Simulation summary

| crystal | space group | case | theory | remark | calculated smallest direct gap [eV] | lab value |
|---|---|---|---|---|---|---|
| CaCdHg6S8 | #111 | at 8 GPa | HSE06@PBE | - | 1.256 | - |
| ordered Hf0.75Zr0.25O2 | #65 | - | DFT-PBE | - | 3.464 | - |
| MgZn3S4 | Pmm2 | +3% biaxial strain in the (001) plane | HSE06@PBE | - | 3.126 | Zn0.75Mg0.25S (alloy, P63mc): band gap 3.95 eV (film, 300 K, optical transmission) |
| CuPt-ordered InGaP2 | R3m | - | DFT-PBEsol | - | 0.457 | band gap 1.85 eV (CuPt-ordered, 298 K, ordered alloy, smallest gap observed) |
| In2GaSe3 | - | ultrathin sheet, +1% uniaxial strain along a shortest lattice vector | WC | - | 1.687 | - |
| CTiO4 | #216 | - | DFT-PBE | - | 3.719 | - |
| rosiaite-type lead metaantimonate | - | +1.6% biaxial strain in the (10-10) plane | rev-vdW-DF2 | - | 1.995 | - |
| InGaAlAs3 | #44 | - | DFT (LDA) | - | 0.474 | - |
| TaSbO5 | #107 | - | PBE0@PBE | - | 4.581 | - |
| CuGaSTe | #160 | +2% uniaxial strain along [0001] | DFT-HSE06 | doubtful: the step to a band edge, which was taken from another method's bands, may not hold here | 1.467 | - |
| HfZrS3Se | #156 | +1% uniaxial strain along [0001] | GW (G0W0 from PBE) | - | 2.056 | - |
| germanium selenide (GeSe) | - | ultrathin sheet, +0.75% biaxial strain in its plane | r2SCAN+rVV10 | - | 0.986 | - |
| In2BP2As | #44 | - | DFT-PBEsol | - | 0.604 | - |
| BaSrTi2O6 | Fm-3m | +2.4% biaxial strain in the (001) plane | DFT-PBE | - | 1.682 | BaSrTi2O6 (alloy, Pm-3m): smallest direct gap 3.96 eV (film, optical transmittance) |
| open-framework Si (Si24) | Cmcm | - | DFT-HSE06 | - | 1.167 | smallest direct gap 1.51 eV (single crystal, optical absorption) |
| SnMgO2 | #99 | at 3 GPa | DFT (LDA) | - | 1.657 | - |